Computed values

With DFT-PBE, we obtain for WMoSe6 in Pmma a calculated band gap of 0.0 eV. Calculations on Si5C4Ge in R3m, #160 with DFT-PBEsol yield a calculated band gap of 0.0 eV. Calculations on Fe3Au3O8 in R32, #155 ((0001) biaxial strain, ε = -3%) with DFT-PBE yield a calculated band gap of 0.0 eV. With DFT-r2SCAN, we obtain for ZnAl2SnO6 in P-3m1, #164 ((0001) biaxial strain, ε = -1%) a calculated band gap of 0.0 eV. Calculations on Sc2InAlGaN5 in Cm, #8 ((001) biaxial strain, ε = +3%) with DFT (LDA) yield a calculated band gap of 1.6 eV. Calculations on Zn2SSe in P-4m2, #115 with optB88-vdW yield a calculated band gap of 1.6 eV. With HSE06@PBE, we obtain for 2H-AgInO2 ((0001) biaxial strain, ε = -3%) a calculated band gap of 1.4 eV. Experimentally, unstrained AgInO2 (3-layer polytype, R-3m) has a band gap of 2.05 eV (powder, diffuse reflectance). Calculations on Y2ScInN4 in P2/m (-1% biaxial strain in the (010) plane) with DFT-PBE yield a calculated band gap of 0.7 eV.